Computed values

We ran r2SCAN+U on NiOs$_{2}$O$_{6}$ in R3 and found that its density is 8.95 g cm⁻³ and its energy relative to competing phases is 101 meV/atom.
We ran r2SCAN on Rb$_{2}$NiS$_{2}$ in Immm and found that its density is 3.92 g cm⁻³, its energy relative to competing phases is 19 meV/atom and its cohesion energy is 3.40 eV atom⁻¹.
We ran r2SCAN on InOCl in Pmmn and found that its proportion of oxygen p states at the valence band edge is 87 %.
When BaS$_{3}$ in P$\bar{4}$2$_{1}$m is calculated with DD-r2SCANH with spin-orbit coupling, the offset of the lowest direct gap above the band gap computed with DD-r²SCANH is 0.01 eV.
We ran r2SCAN on ε-Ni$_{3}$N and found that its volume is 9.6 A^3/atom.
When beta-ZnP$_{2}$O$_{6}$ is calculated with r2SCAN+rVV10, the calculated VBM–CBM gap is 5.63 eV.
We ran r2SCAN on spinel NiRh$_{2}$S$_{4}$ and found that its density is 5.78 g cm⁻³, its energy relative to competing phases is -3 meV/atom, its cohesion energy is 4.50 eV atom⁻¹ and its density of states at the Fermi energy is 0.55 per eV per atom.
When CsPbBi in Cmc2$_{1}$ is calculated with r2SCAN, the net magnetic moment μ is 0.00 Bohr magnetons per atom.
We ran HSEsol on Ge$_{3}$Te$_{2}$S$_{4}$ in Fdd2 and found that its net magnetic moment μ is 0.00 Bohr magnetons per atom.
We ran PBE on delta-Sb$_{2}$Te and found that its volume is 32.8 A^3/atom.
When CrF$_{2}$ in P2$_{1}$/c is calculated with a test of r2SCAN+U's magnetic order (no splitting calculated), the average altermagnetic splitting ⟨ΔE⟩ from HSE06 is 0.000 eV.
We ran r2SCAN on Cd2AsBr in P-4m2, no. 115 and found that its net magnetic moment μ is 0.00 Bohr magnetons per atom.
When vacancy-ordered double perovskite Cs$_{2}$TiBr$_{6}$ is calculated with rev-vdW-DF2, the net magnetic moment μ is 0.00 Bohr magnetons per atom.
When MnCO3 in R3 is calculated with HSE06, the calculated VBM–CBM gap is 5.36 eV.
When ScPt$_{2}$Cu in Fm$\bar{3}$m is calculated with r2SCAN, the density is 13.47 g cm⁻³, the energy relative to competing phases is 137 meV/atom, the cohesion energy is 5.63 eV atom⁻¹ and the density of states at the Fermi energy is 0.58 per eV per atom.
When AlPO$_{4}$ in Cmcm is calculated with r2SCAN0, the net magnetic moment μ is 0.00 Bohr magnetons per atom.
We ran r2SCAN+rVV10 on K$_{2}$SnAs$_{2}$S$_{6}$ in P$\bar{3}$ and found that its net magnetic moment μ is 0.00 Bohr magnetons per atom.
When Pb$_{2}$FeNbO$_{6}$ in Amm2 is calculated with r2SCAN+U, the maximum local magnetic moment is 3.79 Bohr magnetons, the magnetic polarization J is 0.00 T and the energy by which FM order is favored over the best competing order is -125 meV per magnetic atom. When PbFe0.5Nb0.5O3 (alloy, rhombohedral perovskite, R3) is measured, the ordered moment is 0.8 μB (polycrystal, for Fe, 77 K, neutron diffraction).
We ran r2SCAN on SnW3O9 in Cmcm and found that its volume is 14.1 A^3/atom.
We ran HSE06 on Na$_{2}$ZrSe$_{3}$ in C2/m and found that its volume is 24.0 A^3/atom. Experimentally, it has a volume of 23.81 Å³/atom (diffraction).
We ran r2SCAN+U on CeFeO3 in Pnma and found that its maximum local magnetic moment is 3.57 Bohr magnetons, its magnetic polarization J is 0.00 T and its energy by which FM order is favored over the best competing order is -50 meV per magnetic atom.
We ran r2SCAN on D03 Fe$_{3}$Ge and found that its formation energy is -0.01 eV atom⁻¹.
When Zn$_{2}$In$_{2}$S$_{5}$ in P6$_{3}$mc is calculated with r2SCAN+rVV10, the net magnetic moment μ is 0.00 Bohr magnetons per atom.
When NaVWO$_{6}$ in P$\bar{3}$ is calculated with r2SCAN, the net magnetic moment μ is 0.00 Bohr magnetons per atom.
We ran r2SCAN on SrIrBe in P6$_{3}$/mmc and found that its net magnetic moment μ is 0.00 Bohr magnetons per atom.
We ran HSE06 on LaCuW$_{2}$O$_{8}$ in P$\bar{1}$ and found that its calculated VBM–CBM gap is 2.63 eV.
We ran LAK on SrMgSi in Pnma and found that its formation energy is -0.39 eV atom⁻¹.
When Li5Ni2Cu13 in R-3m is calculated with r2SCAN, the density is 7.01 g cm⁻³, the energy relative to competing phases is 34 meV/atom, the cohesion energy is 3.36 eV atom⁻¹ and the density of states at the Fermi energy is 0.35 per eV per atom.
When Ni$_{3}$SnBiS$_{2}$ in R$\bar{3}$m is calculated with r2SCAN, the density is 7.85 g cm⁻³, the energy relative to competing phases is 15 meV/atom, the cohesion energy is 3.97 eV atom⁻¹ and the density of states at the Fermi energy is 0.28 per eV per atom.
We ran PBE on Pd3Pt2In6 in P4/mmm and found that its volume is 19.3 A^3/atom.
We ran r2SCAN+U on Ruddlesden–Popper Sr3V2O7 in I4/mmm and found that its formation energy is -2.98 eV atom⁻¹.
When CsCoWCl6 in P-6m2 is calculated with r2SCAN+U+rVV10, the density is 3.64 g cm⁻³ and the energy relative to competing phases is 52 meV/atom.